Simulation summary

We ran r2SCAN+rVV10 on tetragonal TaSiAs (space group P4/nmm) and found that its net magnetization is 0.00 Bohr magnetons per atom.
We ran VASP (PBEsol with hybrid band edges) on MoTe$_2$ doped to 10^15.8 cm⁻³ with arsenic and grown at 800 °C with the anion chemical potential a fraction 0.4 of the way from the anion-poor to the anion-rich limit (remark: in holes, at the solubility limit) and found that its log₁₀(doping limit/cm⁻³) is 17.83.
When tetragonal SnPt$_5$P (space group P4/mmm) is calculated with DFT (r2SCAN), the mean atomic volume is 15.9 Å³ per atom.
We ran DFT (r2SCAN) on the (001) face of tetragonal Os$_2$BaAsP (space group P4/mmm) (differently terminated) and found that its γ$_{surf}$ is 0.89 J/m^2.
We ran r2SCAN+rVV10 on trigonal Mn$_2$TeI$_2$ (space group P-3m1) and found that its largest atomic magnetic moment is 4.17 μB, its μ_0M_s is 0.00 T and its FM stabilisation energy against the most favourable competing order is -84.2 meV per magnetic atom.
We ran DFT (r2SCAN) on rhombohedral AlMgLiF$_6$ (space group R3) and found that its enthalpy of formation is -3.67 eV/atom.
We ran r2SCAN+rVV10 on sulvanite-type copper tantalum selenide and found that its mass per unit volume is 6.45 g/cm³, its energy relative to competing phases is -68 meV atom⁻¹ and its atomisation energy per atom is 4.51 eV/atom.
We ran our DFT code (PBE-D3) on HF with O=C(O)C(F)(F)C(F)(F)F at 235 °C and 20000 Pa (remark: the pressure is the additive's, beside 1,000 Pa of HF) and found that its nitride-surface TS energy for the helper-assisted pathway is -0.66 eV, its proportion of the nitride etch rate attributable to the co-reactant is 0.96, its saddle point energy for additive-assisted oxide etching is 0.04 eV, its common logarithm of the nitride etching rate in nanometres per minute is 0.75 and its log10 of the selectivity ratio in favor of nitride is 4.48.
We ran DFT (PBE) on ZrNi4Ir (space group F-43m) and found that its mean atomic volume is 12.9 Å³ per atom.
When Pt2B (space group Pnnm) is calculated with DFT (r2SCAN), the enthalpy of formation is -0.28 eV/atom.
We ran DFT (r2SCAN) on the (101) face of orthorhombic RhCeGe (space group Pnma) and found that its γ$_{surf}$ is 0.91 J/m^2.
We ran our DFT code (r2SCAN) on SnS doped to 10^18.75 cm⁻³ with sodium and grown at 480 °C in 10^0 bar of hydrogen with the anion chemical potential a fraction 1 of the way from the anion-poor to the anion-rich limit (remark: hydrogen from H2 or its compound with the anion, whichever gives it the lower chemical potential) and found that its log10 of the hole concentration in cm⁻³ is 20.00, its acceptor ionization energy E$_A$ is 0.00141 eV, its log₁₀ of the concentration of compensating charges in cm⁻³ is 13 and its supersaturation (μ − μ$_{sat}$) is -0.378 eV.
When Pd4P (space group P-421c) (species: O2) is calculated with DFT (r2SCAN), the energy release (−ΔE) on reactive uptake of O$_2$ is 4.53 eV per molecule and the relative mass taken up as O$_2$ in the first step is 2.9 %.
When the (21-3) face of monoclinic TlLiCl$_4$ (space group P2$_1$/c) is calculated with r2SCAN+rVV10, the γ$_{surf}$ is 0.25 J/m^2.
When tetragonal lanthanum copper oxyselenide (LaCuOSe) (space group P4/nmm) is calculated with hybrid DFT (HSE06), the computed E$_g$^dir is 2.68 eV. As measured, it has a band gap of 2.8 eV (powder, diffuse reflectance absorption edge).
When orthorhombic Mo$_2$V$_2$O$_{11}$ (space group Imm2) is calculated with r2SCAN+rVV10, the mean atomic volume is 12.2 Å³ per atom.